First-principles data

With r2SCAN, we obtain for TaW₂MoB₄ [Pmm2] an average volume per atom of 10.5 A^3/atom. Calculations on K₂NpSnS₄ [P2/m] with r²SCAN+rVV10 yield an average volume per atom of 26.6 A^3/atom. With r2SCAN, we obtain for ScSi₂ [I4₁/amd] an average volume per atom of 16.9 A^3/atom. As measured, ScSi2 (P6/mmm) has a volume of 15.02 Å³/atom (diffraction). With r2SCAN, we obtain for Mg₄NiCu₂ [R3̄m] an average volume per atom of 16.6 A^3/atom. With r2SCAN, we obtain for RbLiBeF₄ [P6₃] an average volume per atom of 14.3 A^3/atom. Calculations on KScSe₂ [R3̄m] with r²SCAN+rVV10 yield an average volume per atom of 25.7 A^3/atom. With r2SCAN, we obtain for CaMg₉Ga₃ [C2/m] an average volume per atom of 21.7 A^3/atom. Calculations on Ni₃AuC [Pm3̄m] with r2SCAN yield an average volume per atom of 11.1 A^3/atom. With r2SCAN, we obtain for La₂Au₃Zn₄Ge [P4̄m2] an average volume per atom of 20.5 A^3/atom. With r2SCAN, we obtain for Ba3CaPt8 [R3m] an average volume per atom of 20.6 A^3/atom. With r²SCAN+rVV10, we obtain for C₁₇H₁₅BrO [P2₁] an average volume per atom of 10.0 A^3/atom. Calculations on SrMgIrZn [R3m] with r2SCAN yield an average volume per atom of 23.6 A^3/atom. Calculations on ordered Ba₀.₅Ca₀.₅ZnGa [P3̄m1] with r2SCAN yield an average volume per atom of 24.2 A^3/atom. With r2SCAN, we obtain for Nb₂Pd₉Te [P4/mmm] an average volume per atom of 16.0 A^3/atom. Calculations on alpha-CeAl3 [P63/mmc] with r2SCAN yield an average volume per atom of 21.2 A^3/atom. Calculations on Mg3Zn5Ga6 [Pmmn] with r2SCAN yield an average volume per atom of 17.0 A^3/atom.